Calculations on ordered VS0.8Se1.2 (#156) with r2SCAN+D3(BJ) yield an a-axis length of 3.265 Å, a c of 30.16 Å, a crystal density of 5.110 g/cm^3, a mean NN distance of 2.397 Å, a shortest center-to-vertex distance in the Se coordination polyhedron of 2.455 Å and a distance from Se to its farthest first-shell neighbor of 2.478 Å. With WC, we obtain for Na3Mn2BiO6 (C2) (+2.25% biaxial strain in the (001) plane) (remark: doubtful) an orientationally averaged effective hole mass (harmonic average) of 1.877 mₑ. With HSEsol, we obtain for As4Zr3 (#220) a density of electronic states g(E) within roughly 0.4 eV on either side of the Fermi level of 0.146 states/eV per atom. With DFT (r2SCAN), we obtain for H6RaSn (#148) a second-order elastic constant C13 of 4.29 GPa, a second-order elastic constant C33 of 111.8 GPa, a second-order elastic constant C44 of 8.85 GPa, an isotropic Poisson ratio (VRH) of 0.237, a longitudinal sound speed in the polycrystalline material of 3.133 km s⁻¹ and a shear sound speed (polycrystalline) of 1.840 km s⁻¹. With hybrid DFT (HSE06), we obtain for PbGe3Si14C2 (Pm) (+2% biaxial strain in the (100) plane, other dimensions held) a calculated direct gap E_g,dir of 0.162 eV. Calculations on brownmillerite In2O5Sr2 (#46) (-1.5% axial strain along [010] at fixed cross-section) with SevenNet-0 (machine-learned potential) yield a total energy per atom referenced to zero strain of 1.973 meV per atom and a uniaxial tensile stress (negative in compression) of -2.628 GPa. With MACE-MPA-0 (machine-learned potential), we obtain for As3IrLa2Rh4 (#115) a formation enthalpy of -0.80 eV per atom. With DFT (r2SCAN), we obtain for Ge4HfNi6 (#187) an atomic volume of 13.0 Å3/atom. Calculations on ordered AlP0.5As0.5 (#123) with PET-MAD-S 1.6 (machine-learned potential) yield a minimum optical phonon frequency ω_min at the Γ point (imaginary modes negative) of 60.09 1/cm. With DFT (r2SCAN), we obtain for ordered Ba0.5Sr0.5Al2Ge2 (#65) (+4.5% [100]/[001] shear strain) (remark: doubtful: it relaxed to a cell whose proportions differ from the given one's by over 8%) a density of electronic states g(E) within roughly 0.2 eV on either side of the Fermi level of 0.162 states/eV per atom, a total energy per atom referenced to zero strain of 5.133 meV per atom and a τ of 1.497 GPa. Calculations on ilmenite-type nickel titanium trioxide with rigid-ion Morse (force field) yield an atomic volume of 10.4 Å3/atom. Experiment gives it a volume of 10.08 Å³/atom (diffraction). With WC, we obtain for CaNi2Sb2Zr (#160) a calculated direct gap E_g,dir of 0.777 eV. Calculations on Cr7Ge (#200) (biaxial ε_∥ = -1%, (111) plane) with r2SCAN+SOC yield a density of electronic states g(E) within roughly 0.2 eV on either side of the Fermi level of 0.760 states/eV per atom. With rev-vdW-DF2, we obtain for F2O6P2Si (#147) (biaxial ε_∥ = +1.5%, (0001) plane) a CBM effective mass of 0.56 mₑ. Calculations on C2H4N2Te2 (P21/c) with r2SCAN+D3(BJ) yield a CBM effective mass of 1.05 mₑ. With DFT (PBEsol), we obtain for AlIn4Mg2Sn4Zn (#23) (remark: doubtful) a density of electronic states g(E) within roughly 0.4 eV on either side of the Fermi level of 0.370 states/eV per atom. Calculations on AgAl6RhW4 (#164) with MVS yield a density of electronic states g(E) within roughly 0.4 eV on either side of the Fermi level of 0.315 states/eV per atom. With PBEsol+DMFT, we obtain for Cu5MnP (#123) a largest long-lived d-shell local moment in the paramagnetic state of 3.638 μ_B and an instantaneous d-shell moment (maximum over sites) of 3.737 μ_B. With MACE-MPA-0 (machine-learned potential), we obtain for CsP3Zn4 (#166) a second-order elastic constant C44 of 19.53 GPa, an isotropic Poisson ratio (VRH) of 0.265, a longitudinal sound speed in the polycrystalline material of 3.899 km s⁻¹, a shear sound speed (polycrystalline) of 2.204 km s⁻¹ and an elastic Debye temperature θ_D of 259.7 K. With DFT-LDA, we obtain for AuLu2Mg3Rh2Y (#38) a density of electronic states g(E) within roughly 0.2 eV on either side of the Fermi level of 0.585 states/eV per atom. Calculations on Al2MgO6Sn (#146) with hybrid DFT (HSE06) yield a calculated direct gap E_g,dir of 5.298 eV. Calculations on Al2LuO6Sc (#164) with SevenNet-l3i5+D3(BJ) (machine-learned potential) yield an atomic volume of 10.8 Å3/atom. Calculations on C2TaTi3Tl2 (#156) with DFT-LDA yield a density of electronic states g(E) within roughly 0.2 eV on either side of the Fermi level of 0.387 states/eV per atom. With DFT (PBEsol), we obtain for BaO3Sb (#12) a calculated bandgap of 0.54 eV. When BaO3Sb (breathing-distorted cubic perovskite, Fm-3m) is measured, the smallest direct gap is 2.54 eV (powder, 300 K, diffuse reflectance spectroscopy).